First-principles data

With r2SCAN, we obtain for trigonal CaLi4Si2S2 [P-3m1, trigonal] a net spin moment of 0.00 Bohr magnetons per atom.
Calculations on trigonal Re5WNb2N12 [P321, trigonal] with PBEsol yield a maximum local magnetic moment of 0.56 μ_B, a magnetic polarization J of 0.15 T, an absolute spin polarisation at the Fermi level of 87 % and a min(E_non-FM) − EFM of 6 meV per magnetic atom.
Calculations on orthorhombic RuPdSbTe3 [Pca2_1, orthorhombic] with r2SCAN+rVV10 yield a density of 8.63 g/cc, a formation energy ΔEcp relative to the most competing phases of 15 meV/atom, a cohesive energy of 3.96 eV atom⁻¹ and a DOS(EF) of 0.44 per eV per atom.
With DD-r2SCANH with spin-orbit coupling, we obtain for cubic BiBO3 [P2_13, cubic] a difference between the lowest direct and fundamental band gaps (E_dir − Eg) in DD-r2SCANH of 0.02 eV.
Calculations on Hf2Ti2N3 [C2/m] with r2SCAN yield a volume of 12.0 Å3/atom.
Calculations on trigonal AlGa2Sc(0001) [P-3m1, trigonal] with r2SCAN yield a surface formation energy of 1.01 J m-2.
Calculations on Hf6IrGa2 [P-62m] with RPBE (remark: −3.04 eV on another face) yield an O adsorption energy (RPBE) of -3.49 eV.
With r2SCAN+rVV10, we obtain for tetragonal In13Cd2Pt8LiCs [P4/nmm, tetragonal] a surface energy of the most stable facet and termination of 0.15 J m-2 and a work function ϕ of the energetically favoured termination of the easiest-to-form crystal face of 1.64 eV.
Calculations on C14 Mg2Ca with r2SCAN yield a bulk modulus B of 32 GPa. As measured, it has a bulk modulus of 28.9 GPa.
With r2SCAN, we obtain for β-MoB [Cmcm] a bulk modulus B of 324 GPa. In experiments on MoB (I41/amd), the bulk modulus is 311 GPa (powder, angle-dispersive X-ray diffraction in a diamond anvil cell).
Calculations on monoclinic TiAg2CaO4 [C2/c, monoclinic] with the study of doping limits (r2SCAN, against HSE06's band edges) yield a p-type pinning energy relative to the VBM of 0.29 eV and an E_CBM − E_pin for n-type doping of 1.40 eV.
Calculations on KNaGe2O5 [P21/c] with r2SCANh yield an E_f of -1.91 eV atom⁻¹.
Calculations on Ag7ZnGa7TcTe4S12 [P1] with r2SCAN yield a maximum local magnetic moment of 3.24 μ_B, a magnetic polarization J of 0.00 T and a min(E_non-FM) − EFM of -25 meV per magnetic atom.
Calculations on monoclinic LaI2Cl [P2_1/m, monoclinic] with r2SCAN+rVV10 yield a net spin moment of 0.00 Bohr magnetons per atom.
Calculations on hexagonal AlNaB4 [P6/mmm, hexagonal] with r2SCAN yield a calculated band-gap energy of 0.00 eV.
Calculations on KIn3Cr2VCl12 [P1] with r2SCAN yield a calculated smallest direct gap of 0.39 eV.
Calculations on triclinic V9Ni4O27 [P1, triclinic] with r2SCAN+U yield an E_f of -2.07 eV atom⁻¹.
Calculations on rhombohedral Ta15Ag2Li7O44 [R3, rhombohedral] with r2SCAN yield a bulk modulus B of 164 GPa.
Calculations on tetragonal Be13C5N2 [P4/mmm, tetragonal] with HSE06 yield a calculated band-gap energy of 2.39 eV.
With r2SCAN, we obtain for tetragonal Ga2Zr [I4_1/amd, tetragonal] a bulk modulus B of 108 GPa.
Calculations on orthorhombic MgCs2GeCl6 [Amm2, orthorhombic] with r2SCAN yield a modulus of rigidity (G) of 15 GPa and a Young's modulus (Y) of 37 GPa.
Calculations on monoclinic ZnSr2TeO6 [P2_1/c, monoclinic] with HSE06 yield a calculated smallest direct gap of 3.50 eV and a calculated band gap including spin-orbit coupling of 3.50 eV. When ZnSr2TeO6 (C2/m) is measured, the band gap is 4.14 eV (powder, 298 K, diffuse reflectance).
Calculations on rhombohedral InHf6N [R-3, rhombohedral] with r2SCAN yield a lowest formation energy of an AB + BA antisite defect pair of 1.48 eV.
With PBEsol, we obtain for PtGe3O8 [P-421m] a volume of 9.8 Å3/atom.